Computed values

Formula & Space group & System & Functional & Remark & Result & experiment \\
\hline
hexagonal magnesium mercury zinc selenide (MgHgZnSe3) & P6_3mc & at 6 GPa & DSH & - & calculated band gap Eg 1.74 eV & - \\
SrPd2GaAl & I-4m2 & - & BLYP & doubtful: it includes the strain energy of another functional's geometry & E_f -0.76 eV per atom & - \\
Pt3SSe5 & P31m & +1% uniaxial strain along [11-20] & HSE06+D3(BJ) & doubtful: it relaxed to a cell whose proportions differ from the given one's by over 8% & V/N 18.7 Å³ per atom & - \\
LiCo2Si & Fm-3m & - & PBEsol+DMFT & - & largest long-lived d-shell local moment in the paramagnetic state 0.104 μB; instantaneous d-shell moment (maximum over sites) 1.332 μB; mass enhancement m*/m 1.375 & - \\
NbV2Ge6 & C222 & - & revTPSS & doubtful: it includes the strain energy of another functional's geometry & E_f -0.40 eV per atom & - \\
orthorhombic Cl2F3ISi & Cmce & at 0.5 GPa & r²SCAN+D3(BJ) & - & V/N 21.7 Å³ per atom & - \\
rhombohedral rubidium praseodymium oxide (RbPrO2) & R-3m & - & r2SCAN & - & E_f -2.91 eV per atom & - \\
cubic calcium copper oxide (CaCu3O4) & Pm-3n & - & PBEsol+DMFT & - & largest long-lived d-shell local moment in the paramagnetic state 0.807 μB; instantaneous d-shell moment (maximum over sites) 0.928 μB & - \\
tetragonal V3Fe4 intermetallic & I4/mmm & +2% biaxial strain in the (001) plane & r2SCAN & doubtful & total magnetic moment per atom 0.90 Bohr magnetons per atom & - \\
tetragonal MgNi6Ga intermetallic & P4/mmm & - & PBEsol & - & bulk modulus B0 176 GPa & - \\
NaCl-type uranium monoantimonide & - & - & PBEsol & - & V/N 28.3 Å³ per atom & volume 29.66 Å³/atom (diffraction) \\
hexagonal titanium tin nitride (Ti2SnN) & P6_3/mmc & - & PET-MAD-S 1.6 (machine-learned potential) & without LO-TO splitting & top zone-centre optical mode 508 1/cm & - \\
orthorhombic NbMo5W3 intermetallic & Imm2 & - & PET-OMat-S (machine-learned potential) & - & GH 115.7 GPa; isotropic Young's modulus in the Voigt–Reuss–Hill (VRH) scheme 301.6 GPa; Poisson's ratio νH in the Hill approximation 0.303; polycrystalline P-wave velocity 5.649 km/s; S-wave velocity of the polycrystalline material 3.003 km/s; Debye temperature from elastic wave velocities 395.1 K & - \\
monoclinic copper niobium oxide (CuNbO3) & P2_1/c & - & WC & doubtful: it includes the strain energy of another functional's geometry & E_f -1.96 eV per atom & - \\
tetragonal tin silicide (SnSi4) & I-4m2 & - & HSE06 & - & calculated band gap Eg 0.79 eV & - \\
Na2CdGeS4 & Pmn21 & - & LAK & doubtful & hole eff. mass (directional harmonic avg.) 1.634 m₀ & - \\
monoclinic tin zinc oxide (SnZnO2) & P2_1/m & - & LDA & - & V/N 14.4 Å³ per atom & - \\
tetragonal cadmium zinc mercury sulfide (CdZn2HgS4) & I-4 & - & HSE06 & - & average electron effective mass 0.16 m₀ & - \\
tetragonal Hf8NiCu3 intermetallic & P4/mmm & - & HSE06 & doubtful: it includes the strain energy of another functional's geometry & E_f -0.17 eV per atom & - \\
monoclinic magnesium zinc oxide (MgZnO2) & Cm & -0.8% biaxial strain in the (001) plane & HSE06@PBE & - & calculated band gap Eg 3.66 eV & MgZnO2 (alloy, P63mc): band gap 4.5 eV (film) \\
orthorhombic bismuth scandium oxide & Pcca & - & PBEsol & - & E_f -2.39 eV per atom & - \\
MgMnRu2 & R-3m & +3% biaxial strain in the (0001) plane, other dimensions held & r2SCAN & - & total magnetic moment per atom 0.00 Bohr magnetons per atom & - \\
orthorhombic yttrium nickel oxide (Y2NiO4) & Cmce & - & PBE+U & - & a 5.332 Å; unit-cell edge length b 11.60 Å; unit-cell edge length c 5.622 Å & - \\
tetragonal lanthanum ruthenium germanide (LaRuGe) & P4/nmm & - & PBEsol & - & E_f -0.69 eV per atom & - \\